DFT results

Task: estimate the rev-vdW-DF2 result for SnGe3Se4 in No. 6 (ε_biax = +0.75% in the (001) plane) (remark: doubtful).
Answer: me* 0.22 mₑ

Task: estimate the PET-OMAD-S (machine-learned potential) result for Ge9Si in I-4m2.
Answer: softest optical mode frequency at q = 0 (negative if unstable) 59.92 1/cm

Q: What does DFT (PBE) give for ZrGe3O8 in No. 21?
A: The me* is 0.36 mₑ.

Q: What does DFT (PBEsol) give for AgInSn in I4mm?
A: The volume is 22.3 Å^3/atom.

Task: estimate the PET-MAD-S 1.6 (machine-learned potential) result for Ge3Si3N8 in Cc.
Answer: θD^el 764.3 K

Q: What does DFT (PBE) give for NaP2BiSe6 in No. 4 (+1% (001) biaxial strain, out-of-plane dimension fixed)?
A: The ⟨dNN⟩ is 2.361 Å, the shortest center-to-vertex distance in the Bi coordination polyhedron is 2.867 Å and the longest Bi bond length in the first coordination shell is 3.221 Å.

Q: What does DFT-LDA give for ScZnInO4 in No. 160 ([11-20] axis strained uniaxially by -1.6%)?
A: The calculated direct gap Eg,dir is 1.803 eV.

Q: What does DFT-LDA give for Cr4AlN3 in No. 194?
A: The calculated Eg is 0.00 eV.

Task: estimate the DFT (PBE) result for AuPdSn2 in No. 164.
Answer: density ρ 10.21 g/cm³, ⟨dNN⟩ 2.799 Å, lattice constant a 4.212 Å, c lattice constant 5.727 Å and average Pd-site bond length (8 nearest neighbors) 2.799 Å

Task: estimate the r2SCAN meta-GGA result for t-Te.
Answer: hole effective mass (harmonic mean over directions) 0.244 mₑ, polycrystalline shear modulus in the Voigt-Reuss-Hill approximation 11.58 GPa, aggregate Young's modulus Y (VRH) 28.17 GPa, C11 21.09 GPa and C12 5.40 GPa
In experiments on it, the hole mass is 0.19 m_e, the shear modulus is 15.7 GPa (291 K), the Young's modulus is 41.369 GPa, the C11 is 32.7 GPa (trigonal, single crystal, constant electric field) and the C12 is 9.1 GPa (single crystal).

Q: What does DFT-LDA give for ferroelectric LiNbO3 (ε_biax = -1.5% in the (0001) plane)?
A: The softest optical mode frequency at q = 0 (negative if unstable) is 159.8 1/cm.

Q: What does DFT (PBEsol) give for PbSiGe2 in No. 156 (ε_biax = -0.8% in the (0001) plane)?
A: The near-Fermi-level density of states (DOS, window half-width ≈ 0.4 eV) is 0.190 states/eV per atom, the strain-induced change in total energy is 1.201 meV/atom and the average in-plane stress (tensile positive) is -0.867 GPa.

Task: estimate the r2SCAN+SOC result for vacancy-ordered double perovskite Cs2SnI6 (remark: without LO-TO splitting).
Answer: highest optical phonon frequency at Γ 155 1/cm

Task: estimate the MACE-MPA-0 (machine-learned potential) result for Ni2CuSn in No. 40 (ε_biax = +1% in the (001) plane).
Answer: strain-induced change in total energy 1.963 meV/atom and average in-plane stress (tensile positive) 2.343 GPa

Task: estimate the rev-vdW-DF2 result for O in No. 154 (remark: doubtful).
Answer: me* 2.84 mₑ

Q: What does DFT (PBEsol) give for K2Hg2PSb in No. 187?
A: The enthalpy of formation is -0.29 eV per atom.

Task: estimate the HSE06 hybrid DFT result for La2ZnTiO6 in Fm-3m.
Answer: calculated direct gap Eg,dir 4.595 eV
Measurements on La2ZnTiO6 (P21/c) find a band gap of 3.9 eV (powder, diffuse reflectance).

Q: What does PW91 give for Ba2ZrTiO6 in No. 25 (ε_biax = -3% in the (001) plane)?
A: The me* is 0.72 mₑ.

Task: estimate the MACE-MPA-0 (machine-learned potential) result for RuPdNi2Ge4 in No. 6 (ε_biax = +0.75% in the (100) plane).
Answer: strain-induced change in total energy 0.799 meV/atom and average in-plane stress (tensile positive) 1.138 GPa

Q: What does PET-OMat-S+D3(BJ) (machine-learned potential) give for InGa5P3As3 in P3m1?
A: The C44 is 34.22 GPa.

Q: What does DFT (PBE) give for HfZrO4 in No. 115 ([100] axis strained uniaxially by -1%)?
A: The calculated Eg is 4.23 eV.

Q: What does DFT (PBE) give for LiFeSnO4 in No. 5 (cell parameters taken from LiFeTiO4)?
A: The ⟨dNN⟩ is 1.972 Å and the average Sn-site bond length (6 nearest neighbors) is 2.020 Å.

Task: estimate the DFT (PBE) result for cubic LaAlO3 in Pm-3m (-1.5% uniaxial strain along [110]).
Answer: strain-induced change in total energy 2.732 meV/atom and σ_uniaxial (tensile > 0) -5.125 GPa

Task: estimate the DFT (PBEsol) result for BaSrZr2O6 in No. 25 ([010] axis strained uniaxially by -1.5%).
Answer: strain-induced change in total energy 2.902 meV/atom and σ_uniaxial (tensile > 0) -4.054 GPa